## HfTi6C7 [R-3m]
GGA-PBE results
a-axis length: 3.103 Å
cell length c: 53.04 Å
density ρ: 6.191 g/cc
average nearest-neighbor distance: 2.186 Å
shortest Ti–neighbor distance in the first coordination shell: 2.180 Å
longest Ti–neighbour distance in the first coordination sphere: 2.181 Å

## TiSi3O8 [P-4m2], Pmm2 order
PBEsol+U results
total energy with respect to the P-4m2-ordered phase: 0.000 meV per atom

## SrHgO2 [Pnma]
r²SCAN results
direction-averaged hole mass m_h (harmonic mean): 0.690 m0

## AgIn [P-6m2]
GGA-PBE results
volume: 21.4 A^3/atom

## Sn2SSe [P3m1]
WC results
softest optical mode frequency at q = 0 (negative if unstable): 47.39 cm-1

## CsVBr3 [P63/mmc]
GGA-PBEsol results
remark: not the ground state
highest spin magnetic moment among all atomic sites: 2.472 μ_B
experiment: ordered moment 1.87 μB (for V, neutron diffraction)

## W3MoS2Te6 [Pm], -1% biaxial strain in the (001) plane
PBE+D3(BJ) results
density of states within about 0.4 eV of the Fermi energy: 0.297 states/eV per atom
elastic strain energy: 2.448 meV per atom
average in-plane stress (tensile positive): -1.724 GPa

## CsCl-type NiAl, at 12 GPa
rSCAN results
density of states within about 0.2 eV of the Fermi energy: 0.373 states/eV per atom
average Fermi velocity: 7.899 10⁵ m/s

## TaP [P-6m2]
GGA-PBEsol results
density of states within about 0.2 eV of the Fermi energy: 0.146 states/eV per atom

## Ti4PtPd3Si8 [Pm]
PET-MAD-S 1.6 (machine-learned potential) results
Voigt–Reuss–Hill shear modulus: 52.16 GPa
Hill Young's modulus E_H: 138.2 GPa

## CoNi3Si8 [C2/m], +2.4% shear strain between [010] and [100]
MACE-MPA-0 (machine-learned potential) results
elastic strain energy: 1.137 meV per atom
σ_shear: 1.140 GPa

## CdHgSSe [R3m], at 1 GPa
GGA-PBEsol results
a-axis length: 4.210 Å
cell length c: 20.64 Å
density ρ: 6.667 g/cc
average nearest-neighbor distance: 2.555 Å
shortest Hg–neighbor distance in the first coordination shell: 2.530 Å
longest Hg–neighbour distance in the first coordination sphere: 2.622 Å

## In3GaSb4 [R3m]
WC results
density of states within about 0.2 eV of the Fermi energy: 0.042 states/eV per atom

## Ti3Si5C8 [P-4]
LDA results
calculated E_g: 0.95 eV

## β-Sn3N4 [P63/m]
r²SCAN results
remark: doubtful
direction-averaged hole mass m_h (harmonic mean): 2.652 m0

## Ga3ScO6 [R3]
PW91 results
remark: doubtful: it includes the strain energy of another functional's geometry
E_form: -2.24 eV per atom

## WMoS4, isolated sheet
GGA-PBEsol results
a-axis length: 3.144 Å
cell parameter along the b axis: 5.446 Å
average nearest-neighbor distance: 2.394 Å
thickness between the outermost atoms: 3.126 Å

## MgY2Ge2 [P4/mbm]
LDA results
volume: 21.2 A^3/atom

## Re2S3Se [P-3m1]
GGA-PBE results
remark: doubtful: it includes the strain energy of another functional's geometry
E_form: -0.25 eV per atom

## calomel (HgCl), -1% biaxial strain in the (100) plane
r²SCAN+D3(BJ) results
elastic strain energy: 0.605 meV per atom
average in-plane stress (tensile positive): -0.347 GPa

## AgCrS2 [C2/m], +2.4% biaxial strain in the (001) plane
GGA-PBE results
highest spin magnetic moment among all atomic sites: 2.494 μ_B
experiment: AgCrS2 (R3m): ordered moment 2.66 μB (for Cr, at 1.5 K, by neutron diffraction, on a powder)

## Cs2NaBiCl6 [P4/mmm], at 8 GPa
HSE06@PBE results
calculated minimum direct band gap: 2.663 eV

## Cu [Fm-3m]
RPBE results
elastic stiffness c44: 71.94 GPa
Poisson's ratio from the Hill-averaged bulk and shear moduli: 0.332
speed of sound (longitudinal, polycrystalline): 4.671 km/s
transverse wave speed c_T in a polycrystalline solid: 2.341 km/s
Θ_D (elastic): 337.4 K
experiment: C44 75.3 GPa (fcc, single crystal, 298 K), Poisson's ratio 0.34 (fcc, 298 K), longitudinal speed of sound 4700 m/s, or 4.7 km/s (mean value), transverse speed of sound 2.325 km/s (polycrystal, 295 K), Debye temperature 310 K (fcc, 298 K)

## hexagonal Ge2Sb2Te5
GLLB-SC results
calculated minimum direct band gap: 0.491 eV
experiment: optical gap 0.5 eV (hexagonal)

## MoVP2I2 [P-6m2], at 1 GPa
rev-vdW-DF2 results
ΔV/V_0: -3.063 %

## rutile-type BeF2 [P42/mnm]
HSE06@PBE results
calculated minimum direct band gap: 11.12 eV

## Sn2SiGeO8 [Cmmm]
GGA-PBEsol results
a-axis length: 6.361 Å
cell parameter along the b axis: 6.488 Å
cell length c: 6.013 Å
density ρ: 6.238 g/cc
average nearest-neighbor distance: 1.864 Å
shortest Si–neighbor distance in the first coordination shell: 1.788 Å

## In2Al2GaP5 [C2]
PET-OMat-S (machine-learned potential) results
remark: without LO-TO splitting
highest-frequency Γ mode without LO–TO splitting: 420 cm-1

## CuTlSe2 [I-42d], +0.75% biaxial strain in the (001) plane
GGA-PBEsol results
volume: 25.2 A^3/atom
experiment: unstrained CuTlSe2 (I-42d): volume 24.81 Å³/atom (diffraction)

## B1 NaCl, at 1 GPa
revPBE results
volume: 23.7 A^3/atom
experiment: NaCl (Fm-3m) at ambient pressure: volume 22.43 Å³/atom (298 K, diffraction)

## ScBa2BiO6 [Fm-3m], P4/mmm order with 100% unlike pairs
LDA results
remark: doubtful: it includes the strain energy of another functional's geometry
E_form: -2.85 eV per atom

## Hf3Ge3N8 [C2]
GLLB-SC results
direction-averaged hole mass m_h (harmonic mean): 1.040 m0